## Pb2ZrTiO6 [P4mm]
DFT-LDA results
softest optical mode frequency at q = 0 (negative if unstable): -30.27 1/cm
orientationally averaged electronic relative permittivity εr,∞: 6.835
polarization-averaged long-wavelength refractive index: 2.614
measured: PbZr0.5Ti0.5O3 (alloy, P4mm): refractive index 2.54 (film, ellipsometry at 633 nm); PbZr0.5Ti0.5O3 (perovskite, P4mm): electronic permittivity 5.64 (film, spectroscopic ellipsometry)

## silica (SiO2) [C2], +1.5% biaxial strain in the (001) plane
BKS (force field) results
strain energy Es: 3.324 meV atom⁻¹
avg. in-plane stress (+ = tension): 2.021 GPa

## Mo2S7SeW2 [P3m1]
PET-OMat-S+D3(BJ) (machine-learned potential) results
average volume per atom: 17.8 Å³ per atom

## BiCdClHg [P3m1], at 0.5 GPa
GGA-PBEsol results
electronic density of states near the Fermi level (within about 0.2 eV): 0.263 states/eV per atom

## GaInPSb [Cm], -2.4% uniaxial strain along [001], other dimensions held
GGA-PBEsol results
strain energy Es: 4.404 meV atom⁻¹
stress along the uniaxial loading direction (positive for tension): -2.135 GPa

## BaO6SrZr2 [Amm2]
GGA-PBE results
remark: doubtful
hole effective mass (harmonic mean over directions): 1.343 mₑ

## HfO6RuSr2 [C2/m], -0.5% biaxial strain in the (100) plane
GGA-PBEsol results
average volume per atom: 12.6 Å³ per atom

## BiBr6Cs2Li [Fm-3m], -0.5% uniaxial strain along [111]
GGA-PBEsol results
remark: doubtful
electron band mass: 0.48 mₑ

## Ruddlesden-Popper Sr2HfO4 [I4/mmm], at 4 GPa
mBJ results
calculated bandgap energy: 5.09 eV

## Hf2VN3 [P21/m], no spin
revTPSS results
electronic density of states near the Fermi level (within about 0.4 eV): 0.449 states/eV per atom

## TiCuSn [P63mc]
GGA-PBEsol results
remark: doubtful
electronic density of states near the Fermi level (within about 0.2 eV): 0.569 states/eV per atom

## CLuRu3 [Pm-3m], +1.2% biaxial strain in the (110) plane
r2SCAN+SOC results
electronic density of states near the Fermi level (within about 0.2 eV): 0.610 states/eV per atom